Experimentally, unstrained HgS (P3221) has a volume of 23.55 Å³/atom (diffraction). HSE06+D3(BJ) gives cinnabar (HgS) [P3221] (+1.6% biaxial strain in the (11-20) plane) a volume per atom of 24 A^3/atom. mBEEF predicts that rhombohedral RhNaF6 [#148] has a formation enthalpy of -2.0 eV atom⁻¹. MACE-MPA-0 (machine-learned potential) gives Ga5As2Sb3 [R3m] (remark: without LO-TO splitting) a highest-frequency Γ mode without LO–TO splitting of 229 1/cm. HISS predicts that cubic Cd4Mo [#229] has a bulk modulus of 42 GPa. HSEsol gives hexagonal SnGe [#186] an electronic density of states near the Fermi level (within about 0.2 eV) of 0.009 states/eV per atom. BLYP gives cubic Ta2LiKO6 [#225] a formation enthalpy of -2.8 eV atom⁻¹. MS-PBEl predicts that tetragonal WRb2OCl5 [#107] (-0.75% uniaxial strain along [001]) has an electronic density of states near the Fermi level (within about 0.2 eV) of 0.463 states/eV per atom. HISS+SOC predicts that orthorhombic ZnAuSr2 [#38] has a calculated Eg of 0.0 eV. HSE06 predicts that rhombohedral Ta2AgLiO6 [#146] has an a-axis lattice constant of 5.381 Å, a length of lattice vector c of 13.86 Å, a theoretical density of 8.209 g/cc, an avg. NN distance rNN of 1.987 Å and a mean interatomic distance between tantalum and its 6 nearest neighbouring atoms of 1.992 Å. r²SCAN+D3(BJ) gives monoclinic ZrHf2S2Se4 [#12] a formation enthalpy of -1.7 eV atom⁻¹. optPBE-vdW gives Hg3In3As2PSe3 [Cm] a lowest q = 0 optical phonon frequency ν_opt (minus sign if imaginary) of 24.22 1/cm. LDA predicts that trigonal VNb3Ta2C3 [#156] has a volume per atom of 13 A^3/atom.